Computed values

* Li3BiS3 [R3c], under 20 GPa: MACE-MPA-0 (machine-learned potential) cell volume per atom 14 Å³ per atom
* PtIrGe [F-43m]: DFT-PBEsol crystal density 16.03 g/cm³, avg. NN distance r_NN 2.492 angstrom, a 5.755 angstrom, ⟨d_NN⟩ (Ir site, 8-fold coordination) 2.685 angstrom
* Ga2AlPAs2 [Cm], +1% equibiaxial strain in (001): DFT-PBEsol cell volume per atom 22 Å³ per atom
* Pb2SnTiO6 [P4mm]: MACE-MPA-0 (machine-learned potential) (remark: without LO-TO splitting) highest optical phonon frequency at Γ 740 1/cm
* Ag5LiF6 [P-3m1]: DFT-PBE (remark: doubtful) DOS near E_F (about ±0.4 eV) 0.076 states/eV per atom
* BaCd2PAs [P4mm], at the lattice parameters of BaCa2PAs: PET-OMat-S+D3(BJ) (machine-learned potential) second-order elastic constant C44 5.23 GPa, Poisson's ratio from the Hill-averaged bulk and shear moduli 0.312, polycrystalline longitudinal sound velocity 2.309 km s⁻¹, v_t (polycrystal) 1.206 km s⁻¹, elastic Debye temperature θ_D 122.5 K
* ReSnS2Se2 [P3m1], under 1.5 GPa: DFT (LDA) DOS near E_F (about ±0.2 eV) 0.529 states/eV per atom
* ScGa2PO7 [Cm]: hybrid DFT (HSE06) theoretical minimum direct band gap 6.133 eV
* SnSi3O8 [R3m]: rigid-ion Morse (force field) cell volume per atom 20 Å³ per atom
* ZrAgTeSe [R3m], at 6 GPa: DFT-PBEsol ΔV/V_0 -6.886 %
* InLuO3 [R32], at the lattice parameters of GaLuO3: DFT-PBE lowest optical-branch frequency at the BZ center (negative for an imaginary mode) 125.6 1/cm
* Sn2SeTe, two-dimensional structure, in-plane ε_xx = ε_yy = +3%: DFT-PBE theoretical minimum direct band gap 0.893 eV
* Ba3ZrTi2O9 [Pmm2], -0.8% uniaxial strain along [010]: DFT-PBEsol cell volume per atom 13 Å³ per atom
* W2AlN3 [P-6m2]: DFT (r2SCAN) cell volume per atom 10 Å³ per atom
* SiGe [P3m1]: PET-OMat-S (machine-learned potential) cell volume per atom 22 Å³ per atom
* fluorite-type platinum dialuminide [Fm-3m]: DFT-PBEsol cell volume per atom 17 Å³ per atom; vs experimental value: volume 17.20 Å³/atom (diffraction)